Computed values

compound; space group; theory; volume [Å³ per atom]; measured
C8H8N2Na2O14U; P-1; r2SCAN+U; 10.4; volume = 10.46 Å³/atom (100 K, diffraction)
MoCrMn4; F-43m; r²SCAN; 13.8; -
CsAgFeF6; Pnma; r2SCAN+U; 16.3; volume = 16.27 Å³/atom (diffraction)
Fr6SnCl8; R-3; r2SCAN+rVV10; 39.5; -
Zr5Mn4In; P4/mmm; r²SCAN; 19.7; -
Ba3Zn2In9; Immm; r²SCAN; 28.4; -
Y6P2SeS3; C2/m; r²SCAN; 22.2; -
K4AgCd3F12; Im-3m; r²SCAN; 16.8; -
MnTa4Se8; F-43m; r²SCAN; 22.2; -
In8Ga5Sn; I-4; r²SCAN; 24.3; -
C12H10Cl2CsN2O4; P-1; r2SCAN+rVV10; 11.9; -
YCoGe3; I4mm; r²SCAN; 17.5; -